First-principles data

## Ti4WCo3 (space group P4/mmm)
GGA-PBEsol results
atomic volume: 13.4 A^3/atom

## TaWSe2Te2 (space group P3m1), under biaxial strain of +1% in the (0001) plane
rVV10 results
atomic volume: 25.2 A^3/atom

## NaCuC2 (space group P4/mmm)
PET-OMAD-S (machine-learned potential) results
atomic volume: 17.0 A^3/atom

## K3SbSe3 (space group R3m)
GGA-PBEsol results
atomic volume: 32.3 A^3/atom
experimental value: K3SbSe3 (P213): volume 33.51 Å³/atom (diffraction)